Calculated properties

DFT (r2SCAN) gives Ta$_{3}$Ni$_{4}$ (I4/mmm, no. 139) a crystal density of 13.49 g/cm^3, a cohesive energy E$_{c}$ of 6.34 eV/atom and a total density of states (TDOS) at E$_{F}$ of 0.47 per eV per atom.
r2SCAN+U predicts that manganese(II) oxide (Cmcm, no. 63) has a calculated minimum direct band gap of 1.53 eV.
DFT (r2SCAN) gives rock-salt lithium bromide (no spin) a crystal density of 3.50 g/cm^3 and a cohesive energy E$_{c}$ of 3.19 eV/atom. In the lab, LiBr (NaCl structure, Fm-3m) shows a density of 3.464 g/cm³. In the lab, LiBr (NaCl type, Fm-3m) shows a cohesive energy of 3.23 eV per atom.
DFT (r2SCAN) predicts that orthorhombic FeGaO3 (Pna21) has a crystal density of 5.55 g/cm^3, an energy relative to competing phases of 17 meV atom⁻¹ and a cohesive energy E$_{c}$ of 5.08 eV/atom. Experimentally, it has a density of 5330 kg/m³.
r2SCAN+rVV10 gives AgBi2O2I3 (P4/nmm) a volume per atom of 25.9 Å³/atom.
DFT (r2SCAN) gives CeYB$_{8}$ (Cmmm, no. 65) a calculated band gap of 0.00 eV.
DFT (r2SCAN) gives Mg$_{2}$Zn$_{3}$Si (P6$_{3}$/mmc, no. 194) a crystal density of 4.64 g/cm^3, an energy relative to competing phases of 123 meV atom⁻¹, a cohesive energy E$_{c}$ of 2.11 eV/atom and a total density of states (TDOS) at E$_{F}$ of 0.30 per eV per atom.
r2SCAN+U predicts that VTeCl$_{6}$ (P$\bar{3}$1m, no. 162) has a net magnetization of 0.00 Bohr magnetons per atom.
DFT (r2SCAN) predicts that CaNi$_{2}$Si$_{3}$ (P4mm, no. 99) has a net magnetization of 0.00 Bohr magnetons per atom.
DFT (r2SCAN) predicts that Ba$_{5}$Sn$_{3}$ (I4/mcm, no. 140) has a volume per atom of 44.1 Å³/atom. Measurements on it find a volume of 42.66 Å³/atom (diffraction).
r2SCAN+rVV10 predicts that RbCuBr$_{3}$ (Pm$\bar{3}$m, no. 221) has a calculated band gap of 0.00 eV.
r2SCAN+U+rVV10 predicts that SmTbMn2O6 (P21/m) (remark: 4f moments left out) has a net magnetization of 0.80 Bohr magnetons per atom.
r2SCAN+U gives Ba2FeWO6 (P4mm) a maximum local moment m$_{max}$ of 3.36 μ_B, a μ$_{0M}$ of 0.00 T and an E(lowest non-FM order) − E(FM) of -42 meV per magnetic atom. In experiments on Ba2FeWO6 (I4/m), the ordered moment is 3.49 μB (for Fe, 10 K, neutron powder diffraction).
r2SCAN+rVV10 gives o-silicon diphosphide (Pnma, no. 62) a crystal density of 2.42 g/cm^3, an energy relative to competing phases of 18 meV atom⁻¹ and a cohesive energy E$_{c}$ of 4.12 eV/atom.
DFT (PBE) predicts that Tb$_{2}$Mg (I4/mmm, no. 139) has a shear modulus of elasticity of 19 GPa and an E of 49 GPa.
DFT (r2SCAN) predicts that CeNi$_{2}$Al$_{5}$ (Immm, no. 71) has a volume per atom of 16.6 Å³/atom. Experiment gives it a volume of 16.70 Å³/atom (diffraction).